Simulation summary

| Crystal | Symmetry | Method | Formation energy [eV per atom] | expt. |
|---|---|---|---|---|
| kagome Fe3Sn2 | R-3m | r2SCAN | 0.07 | - |
| Rh5Ir3 | P4/mmm, tetragonal | r2SCAN | -0.02 | - |
| Zn2SnS4 | I-42m, tetragonal | r2SCAN | -0.73 | - |
| CaAuIn | Pnma | r2SCAN | -0.77 | - |
| Hf2Sn | Pnma, orthorhombic | r2SCAN | -0.36 | - |
| Fe3Al | Fm-3m | r2SCAN | -0.14 | formation enthalpy -78 kJ/mol, or -0.202 eV/atom (assessed experimental data) |
| Cs3Rb(SeO3)2 | P-3m1, trigonal | r²SCAN+rVV10 | -1.65 | - |
| Zr2Fe3Ga | P63/mmc, hexagonal | r2SCAN | -0.33 | - |